DFT results

With DFT (r2SCAN), we obtain for Ba3Al2F12 (space group No. 58) a formation enthalpy of -4.11 eV/atom. With DFT (r2SCAN), we obtain for BaCuBiAs (space group I4/mmm) a formation enthalpy of -0.65 eV/atom. Calculations on TlNbV2O8 (space group No. 7) with DFT (r2SCAN) yield a net magnetization of 0.00 μB per atom. Calculations on Mo7Mn (space group No. 229) with DFT (r2SCAN) yield a formation enthalpy of 0.05 eV/atom. Calculations on matlockite-type PbBrF with hybrid DFT (HSE06) (remark: without LO-TO splitting) yield an ω_max(Γ) of 273 cm^-1. Calculations on TlSnCl3 (space group No. 161) with hybrid DFT (HSE06) yield a calculated electronic band gap of 2.68 eV. Calculations on Mg3CdTa2O9 (space group P3c1) with DFT (r2SCAN) yield a cell volume per atom of 11.2 Å³/atom. When TiO2 (P42/mnm) is measured, the formation enthalpy is -943.9 kJ/mol (298 K, CODATA review of thermochemical data). Calculations on rutile TiO2 (space group P42/mnm) with DFT (PBEsol) yield a formation enthalpy of -3.11 eV/atom. With PBEsol, from the optical spectrum, we obtain for YPdIn2 (space group No. 63) (wavelength: 633, thickness: 10) a free-carrier plasma energy of 3.76 eV. Calculations on Zr2Cu (space group No. 140) with PBEsol, harmonic yield a lowest Γ-point optical phonon frequency (PBEsol, negative if imaginary) of 34 cm^-1, a highest Γ-point phonon frequency without LO-TO splitting (PBEsol) of 252 cm^-1, a PBEsol frequency of the softest cell-doubling mode (negative values denote imaginary modes) of 41 cm^-1, a GGA-PBEsol frequency of the leading phonon instability (negative, 0 if absent) of 0 cm^-1, a maximum phonon frequency (PBEsol) of 252 cm^-1 and an average phonon wavenumber in GGA-PBEsol of 138 cm^-1. Calculations on YCd3 (space group No. 221) with DFT (r2SCAN) yield a width of the photon-energy range with indefinite permittivity of 0.00 eV, a chroma of 6, a lightness in CIE L*a*b* colour space of 80, a redness (a*) of 2, a yellowness (b*) of 6 and a lowest principal plasma energy of 6.14 eV. Calculations on KLa2GeCl2 (space group P-3m1) with r2SCAN+rVV10 yield a density ρ of 4.36 g cm⁻³, a decomposition energy (negative if stable) of 25 meV per atom, an energy of cohesion of 4.49 eV/atom and a DOS at the Fermi level of 0.28 per eV per atom. With DFT (r2SCAN), we obtain for Li2SiF6 (space group No. 146) a calculated electronic band gap of 9.57 eV. Calculations on CuInSi2As4 (space group No. 82) with hybrid DFT (HSE06) yield a cell volume per atom of 22.3 Å³/atom. With DFT (r2SCAN), we obtain for Sb2O3 (space group No. 62) a mh* along the heaviest direction of 7.85 m_e, an energy separation between the highest and second-highest valence bands at the VBM k-point of 0.24 eV, a smallest splitting between the lowest and next conduction bands near the conduction band minimum of 0.00 eV, a smallest separation ΔE_min to the next band for near-edge hole states of 0.00 eV, an energy of the lowest opposite-spin conduction state above the conduction band minimum of 0.00 eV and a depth of the highest opposite-spin valence state below the valence band maximum of 0.00 eV. Calculations on LiPt2In4 (space group No. 123) with DFT (r2SCAN) yield a bulk resistivity at room temperature of 7.2 uOhm cm.